tetragonal AsB2Sb in P-4m2
functional: GW (G0W0@HSE06)
calculated bandgap energy: 1.5 eV

trigonal Hf4S9TeZr in P3m1, uniaxial ε_[11-20] = +3%, ε⊥ = 0
functional: SCAN+rVV10
calculated bandgap energy: 0.0 eV

Al4N3P in P3m1
functional: r2SCAN+SOC
calculated bandgap energy: 0.0 eV

monoclinic PbSnS2 (lead tin sulfide) in C2/m
functional: r2SCAN meta-GGA
calculated bandgap energy: 0.0 eV
experiment: PbSnS2 (Pnma): optical gap 1.05 eV

rhombohedral LaBiGa2O6 (lanthanum bismuth gallium oxide) in R3
functional: r2SCAN meta-GGA
calculated bandgap energy: 3.6 eV

monoclinic CaCdAg4S4 (calcium cadmium silver sulfide) in C2/m
functional: DD-RSH-CAM
calculated bandgap energy: 1.1 eV

tetragonal Cs2AlH5 (cesium aluminum hydride) in P4/mmm
functional: GW (G0W0@r2SCAN)
calculated bandgap energy: 4.3 eV

tetragonal RbKPb2Sb2 (rubidium potassium lead antimonide) in P4mm
functional: r2SCAN+D3(BJ)
calculated bandgap energy: 0.0 eV

orthorhombic SrGaSi (strontium gallium silicide) in Pmmm
functional: HSE06 hybrid DFT
calculated bandgap energy: 0.0 eV

half-Heusler TiIrSb in F-43m, -1.2% uniaxial strain along [110]
functional: v2-sregTM
calculated bandgap energy: 0.9 eV
experiment: unstrained TiIrSb (F-43m): optical gap 2.4 eV (diffuse reflectance)

2H-molybdenum ditelluride
functional: rev-vdW-DF2
calculated bandgap energy: 0.7 eV
experiment: band gap 0.83 eV (2H hexagonal)

triclinic In5Sb3SnTe in P1, -3.6% [010] uniaxial strain
functional: HSE06 hybrid DFT
calculated bandgap energy: 0.2 eV

hexagonal zinc telluride in P6422, +0.75% [0001] uniaxial strain
functional: HSE06 hybrid DFT
calculated bandgap energy: 1.3 eV
experiment: unstrained ZnTe (sphalerite, F-43m): band gap 2.25 eV (at Γ)

hexagonal lanthanum scandate in P-6m2
functional: HSE06 hybrid DFT
calculated bandgap energy: 2.9 eV
experiment: LaScO3 (Pnma): band gap 6.0 eV (onset of optical conductivity)

cubic perovskite SrFeO3 in Pm-3m, +3% biaxial strain in the (110) plane, other dimensions held
functional: HSE06 hybrid DFT
calculated bandgap energy: 0.0 eV
experiment: SrFeO3 (Pm-3m): band gap 0.0 eV (film, ellipsometry)

monoclinic BaCoOS in P21/m
functional: rev-vdW-DF2
calculated bandgap energy: 0.3 eV
experiment: BaCoOS (Cmcm): band gap 1.3 eV (single crystal, 295 K, optical conductivity from reflectance)

monoclinic Al2AsBi3GaIn in Pm, under an applied pressure of 1 GPa
functional: r2SCAN meta-GGA
calculated bandgap energy: 0.0 eV

monoclinic Mg2HfZrN4 (magnesium hafnium zirconium nitride) in P2/m, +1.2% (010) biaxial strain
functional: DSH
calculated bandgap energy: 2.2 eV

ferroelectric LN
functional: HSE06 hybrid DFT
calculated bandgap energy: 5.0 eV
experiment: optical gap 3.8 eV (optical absorption)

orthorhombic LaGa3 intermetallic in Pmmn
functional: r2SCAN+SOC
calculated bandgap energy: 0.0 eV

Hg3SSeTe in Cm
functional: HISS+SOC
remark: doubtful: so small a gap may close between the k-points
calculated bandgap energy: 0.1 eV

VAu in P21/m
functional: DFT (PBEsol)
calculated bandgap energy: 0.0 eV

cubic RuRh2In intermetallic in Fm-3m
functional: PBEsol+SOC
calculated bandgap energy: 0.0 eV

stannite-type CZGSe, -1.2% [100] uniaxial strain
functional: r2SCAN meta-GGA
remark: doubtful: the gap is so narrow that the bands may be crossed or inverted
calculated bandgap energy: 0.1 eV
experiment: unstrained Cu2ZnGeSe4 (phase not stated): band gap 1.57 eV (300 K, direct, average or recommended value)